Pb2FeTaO6 (P4/mmm)
functional: r2SCAN
remark: not the ground state
DOS within ~0.2 eV of EF: 0.096 states/eV per atom
spin polarisation of the electronic states near the Fermi level: -55.12 %
highest spin magnetic moment among all atomic sites: 4.042 Bohr magnetons
experiment: Pb2FeTaO6 (alloy, R3m): ordered moment 3.08 μB (for Fe, 10 K, neutron powder diffraction)

BaReO3 (P63mc), -1% biaxial strain in the (0001) plane
functional: PBEsol
out-of-plane strain ε⊥ for the (0001) orientation: 0.073 %